ZrTiO4 (R-3m), external pressure of 20 GPa | DFT (LDA) | calculated energy gap: 1.78 eV; vs experiment: ZrTiO4 (alloy, Pbcn) at ambient pressure: band gap 3.65 eV (diffuse reflectance at room temperature)
MoSSe (P-6m2) | GW (G0W0@PBE) | calculated energy gap: 1.06 eV; vs experiment: MoSSe (P3m1): optical gap 1.68 eV (film, 1 layer, photoluminescence)
Pd3As (I-4), (001) biaxial strain, ε_∥ = +2%, ε_⊥ = 0 | DFT-PBEsol | calculated energy gap: 0.00 eV
GaAl3P4 (I422), external pressure of 3 GPa | DFT-PBEsol | calculated energy gap: 0.00 eV
HfGeTi2O8 (Pmm2), +0.75% shear deformation between [010] and [001] | PBE+rVV10L | calculated energy gap: 2.27 eV
pyrochlore lanthanum dititanate, +2% (001) biaxial strain | DFT-PBEsol | calculated energy gap: 2.70 eV; vs experiment: unstrained La2Ti2O7 (monoclinic perovskite, P21): band gap 3.8 eV
Mg3N2O8 (P2_1/c), +2% [001] uniaxial strain, lateral dimensions fixed | PBE+D3 | calculated energy gap: 4.83 eV
NaLiS2 (P63/mmc), -1.6% uniaxial strain along [1-100] | PBE0@PBE | calculated energy gap: 2.63 eV
YNbO4 (P2/c), started as Pc | DFT-PBEsol | calculated energy gap: 3.38 eV; vs experiment: YNbO4 (C2/c): optical gap 4.4 eV (at an unstated temperature, from Tauc plots of transmittance, on a single crystal)
tetragonal hafnium(IV) oxide | PBE0@PBE | calculated energy gap: 7.14 eV; vs experiment: HfO2 (monoclinic, P21/c): band gap 5.7 eV
boron monophosphide, 2D sheet | HSE06@PBE | calculated energy gap: 1.36 eV
scandium orthoaluminate (I4/mcm), external pressure of 3 GPa | DFT-PBEsol | calculated energy gap: 2.74 eV
cubic perovskite lead hafnium oxide, relaxed from Pm-3m | DFT-PBEsol | calculated energy gap: 2.39 eV; vs experiment: PbHfO3 (perovskite, Pbam): band gap 3.4 eV (optical measurement)
HfSnSi2O8 (I-4m2), -2% biaxial strain in the (110) plane | DFT-PBEsol | calculated energy gap: 3.06 eV
zinc-blende ZnS | PBE+D3(BJ) | calculated energy gap: 2.19 eV; vs experiment: band gap 3.7 eV (zincblende, 300 K)
TaLi2AsO6 (R-3) | r²SCAN+rVV10 | calculated energy gap: 3.06 eV